Computed values

* orthorhombic Ba3SnH2 in Cmcm, #63: r²SCAN average volume per atom 32.9 A^3/atom
* monoclinic BiInTe3 in P21/m, #11: r²SCAN+rVV10 D_calc 7.06 g/cm^3, cohesive energy 2.86 eV per atom
* rhombohedral Bi2SI in R-3m, #166: r²SCAN plasmonic FOM (−Re ε/Im ε) at 633 nm 0.00, optical reflectivity at a wavelength of 633 nm 37 %, visible light transmittance of a film 10 nm thick 39 %, 633 nm reflectivity contrast between light polarizations 7 points
* La4O4Se3 in Amm2: HSE06 theoretical band gap 2.23 eV; vs experimental value: optical gap 1.9 eV (roughly, at an unstated temperature, by diffuse reflectance)